DFT results

We ran optB88-vdW on cubic dimagnesium stannide (biaxially strained by -1.5% in the (001) plane) and found that its volume is 26 Å³/atom. In the lab, unstrained Mg2Sn (Fm-3m) shows a volume of 25.73 Å³/atom (diffraction).